{"compound": "Hg3Zn2Te5", "space_group": "Imm2", "system": "(100) surface, 8.9 Å film", "method": "hybrid DFT (HSE06)", "calculated Eg (direct) [eV]": 1.682}
{"compound": "strontium metasilicate", "space_group": "Pna21", "method": "DFT-PBEsol", "calculated Eg (direct) [eV]": 4.475}
{"compound": "K2HgTe2", "space_group": "C2/m", "system": "(010) surface, 10.6 Å film", "method": "hybrid DFT (HSE06)", "calculated Eg (direct) [eV]": 2.526}
{"compound": "RbHgTlCl6", "space_group": "P312", "method": "hybrid DFT (HSE06)", "calculated Eg (direct) [eV]": 3.354}
{"compound": "AgBi2O3F(010) surface", "space_group": "P21/m", "system": "slab thickness = 7.1 Å", "method": "hybrid DFT (HSE06)", "calculated Eg (direct) [eV]": 3.666}
{"compound": "ilmenite-type zinc metatitanate(10-11) surface", "system": "slab thickness = 8.4 Å", "method": "DFT-PBEsol", "calculated Eg (direct) [eV]": 2.761, "observed": "bulk ZnTiO3 (R-3): band gap = 3.1 eV"}
{"compound": "ZnInPS(11-20) surface", "space_group": "R3m", "system": "slab thickness = 8.0 Å", "method": "DFT-PBEsol", "calculated Eg (direct) [eV]": 1.721}
{"compound": "yttrium selenide fluoride(11-20) surface", "space_group": "P63/mmc", "system": "slab thickness = 7.9 Å", "method": "hybrid DFT (HSE06)", "calculated Eg (direct) [eV]": 3.061}
{"compound": "NaLi2AgI4", "space_group": "I-42m", "system": "(100) surface, 16.5 Å film", "method": "hybrid DFT (HSE06)", "calculated Eg (direct) [eV]": 3.567}
{"compound": "Ga2AlBAs4(11-20) surface", "space_group": "R3m", "system": "slab thickness = 9.6 Å", "method": "hybrid DFT (HSE06)", "calculated Eg (direct) [eV]": 1.487}
{"compound": "rock-salt strontium monosulfide(110) surface", "space_group": "Fm-3m", "system": "slab thickness = 10.6 Å", "method": "hybrid DFT (HSE06)", "calculated Eg (direct) [eV]": 2.869, "observed": "bulk SrS (NaCl type, Fm-3m): smallest direct gap = 4.83 eV (single crystal, 2 K, direct gap at X point)"}
{"compound": "Pb2HgS3(100) surface", "space_group": "C2/m", "system": "slab thickness = 12.0 Å", "method": "hybrid DFT (HSE06)", "calculated Eg (direct) [eV]": 1.849}
{"compound": "Al5P4Sb", "space_group": "I-4", "system": "(100) surface, 8.8 Å film", "method": "hybrid DFT (HSE06)", "calculated Eg (direct) [eV]": 1.083}
{"compound": "tetragonal YOCl", "space_group": "P4/nmm", "system": "(100) surface, 9.7 Å film", "method": "DFT-PBEsol", "calculated Eg (direct) [eV]": 4.637}
{"compound": "In5GaP6", "space_group": "C2", "system": "(100) surface, 18.5 Å film", "method": "hybrid DFT (HSE06)", "calculated Eg (direct) [eV]": 1.748}
{"compound": "rubidium trichlorostannate(100) surface", "space_group": "P21/m", "system": "slab thickness = 10.9 Å", "method": "rSCAN", "calculated Eg (direct) [eV]": 3.791}
{"compound": "BaCuBi", "space_group": "P-6m2", "system": "(11-20) surface, 4.6 Å film", "method": "hybrid DFT (HSE06)", "calculated Eg (direct) [eV]": 0.949}
{"compound": "Al2AsBi(110) surface", "space_group": "I-42d", "system": "slab thickness = 8.5 Å", "method": "hybrid DFT (HSE06)", "calculated Eg (direct) [eV]": 1.705}
{"compound": "titanium(IV) oxide-II(110) surface", "space_group": "Pbcn", "system": "slab thickness = 3.5 Å", "method": "DFT-PBEsol", "calculated Eg (direct) [eV]": 3.293, "observed": "bulk TiO2 (anatase, I41/amd): smallest direct gap = 3.98 eV (experiment quoted from earlier work)"}
{"compound": "molybdenum(IV) telluride", "space_group": "P63mc", "system": "2D sheet, 1 monolayer", "method": "r2SCAN+rVV10", "calculated Eg (direct) [eV]": 1.173, "observed": "MoTe2 (P63/mmc): smallest direct gap = 1.06 eV (roughly, as the A exciton's energy, at an unstated temperature, by spectroscopic ellipsometry, on exfoliated multilayer flakes)"}
{"compound": "YAgS2", "space_group": "C2/m", "system": "(100) surface, 13.0 Å film", "method": "HISS+SOC", "calculated Eg (direct) [eV]": 3.524}
{"compound": "MgZnS2", "space_group": "Pmn21", "method": "hybrid DFT (HSE06)", "calculated Eg (direct) [eV]": 3.854}
{"compound": "double perovskite Sr2LuBiO6(010) surface", "system": "slab thickness = 8.9 Å", "method": "hybrid DFT (HSE06)", "calculated Eg (direct) [eV]": 2.389}
{"compound": "GaMoO4F(100) surface", "space_group": "P4/nmm", "system": "slab thickness = 6.8 Å", "method": "hybrid DFT (HSE06)", "calculated Eg (direct) [eV]": 5.134}
{"compound": "In2Ga2BAs5(100) surface", "space_group": "I-4m2", "system": "slab thickness = 7.9 Å", "method": "DFT-PBEsol", "remark": "doubtful: the gap is so narrow that the bands may be crossed or inverted", "calculated Eg (direct) [eV]": 0.266}
{"compound": "RbScTe2(11-20) surface", "space_group": "R-3m", "system": "slab thickness = 4.3 Å", "method": "HISS", "calculated Eg (direct) [eV]": 3.012}
{"compound": "InAl2PSb2(11-20) surface", "space_group": "P3m1", "system": "slab thickness = 4.3 Å", "method": "HISS", "calculated Eg (direct) [eV]": 2.515}
{"compound": "hexalithium uranate", "space_group": "R-3m", "method": "DFT-PBEsol", "calculated Eg (direct) [eV]": 2.209}
{"compound": "In4PAs3(100) surface", "space_group": "Pmn21", "system": "slab thickness = 10.7 Å", "method": "hybrid DFT (HSE06)", "calculated Eg (direct) [eV]": 1.388}
{"compound": "CaHgBr2(11-20) surface", "space_group": "R-3m", "system": "slab thickness = 10.4 Å", "method": "HSE12s+SOC", "remark": "doubtful: the result may owe much to the strain of another method's geometry", "calculated Eg (direct) [eV]": 2.740}
{"compound": "Pb2CdTe3", "space_group": "Immm", "system": "(001) surface, 6.6 Å film", "method": "hybrid DFT (HSE06)", "calculated Eg (direct) [eV]": 0.406}
{"compound": "CuBSSe", "space_group": "Cc", "system": "(010) surface, 7.2 Å film", "method": "HISS", "calculated Eg (direct) [eV]": 2.785}